DFT results

Cs2CrO4 (#62)
functional: LAK
computed lowest direct bandgap: 3.52 eV

hcp Hf (#194)
functional: vdW-DF3-opt2
elastic constant C33: 203 GPa
elastic constant C44: 50.3 GPa
elastic constant C66: 56.5 GPa
measured: C33 196.9 GPa (α, hcp, single crystal, 298 K, adiabatic), C44 55.7 GPa, C66 52 GPa (hcp, single crystal, 298 K, contains 4.1 mass% Zr)

double perovskite Ba2MgWO6 (#225)
functional: PBEsol
remark: the highest polar mode's
long-wavelength transverse optical (TO) phonon frequency: 596 cm⁻¹

tetragonal AgGaS2
functional: HSE06
computed lowest direct bandgap: 2.24 eV
measured: band gap 2.55 eV (chalcopyrite)

UB4 (#127)
functional: B3LYP
E_f: -0.64 eV per atom
measured: formation enthalpy -245.6 kJ/mol (298 K)

α-quartz-type GaAsO4 (#152)
functional: HSE06+D3
computed lowest direct bandgap: 5.60 eV

half-Heusler HfNiSn
functional: optB86b-vdW
E_f: -0.65 eV per atom

skutterudite IrSb3
functional: HSEsol
computed lowest direct bandgap: 0.82 eV

AgAsSe2 (R-3m)
functional: SCAN
average volume per atom: 21.2 Å³ per atom
measured: volume 22.54 Å³/atom (diffraction)

A15 V3Ir
functional: SCAN
E_f: -0.68 eV per atom

BaTm2ZnO5 (#62)
functional: HSE06
E_f: -3.03 eV per atom

Be3Mn4Si3O12S (P-43n)
functional: PBE
bulk modulus K: 111 GPa
measured: bulk modulus 111 GPa (helvite, single crystal, single-crystal compression)

monoclinic Cu2GeS3
functional: rVV10
cell length a: 6.533 Å
lattice parameter b: 11.389 Å
cell length c: 6.580 Å
crystallographic angle β: 109.16 °
measured: a = 5.3 Å (on the paper's own axes)

OsAl2 (I4/mmm)
functional: HSE06
cell length c: 8.286 Å
measured: a = 3.162, c = 8.302 Å (MoSi2 type)

tugarinovite (MoO2)
functional: PBEsol
E_f: -2.02 eV per atom
measured: formation enthalpy -588.9 kJ/mol, or -2.035 eV/atom (298 K)

La4Cu6MnS10 (#2), geometry optimized with r2SCAN
functional: HISS
computed energy gap: 2.88 eV